[MS-PBEl] CoPt in I4₁/amd, tetragonal: density of states within about 0.2 eV of the Fermi level = 0.779 states/eV per atom, mean Fermi velocity = 3.589 10⁵ m/s, spin polarisation near the Fermi level = -46.77 %, largest spin moment on one atom = 1.996 μB; vs observed: CoPt (P4/mmm): ordered moment = 1.7 μB (for Co, on a powder)